C7H13ClN2O5 (P21/c): theory against experiment

Volume: calculated: rVV10 8.99 Å³/atom | expt.: 9.60 Å³/atom (293 K, diffraction)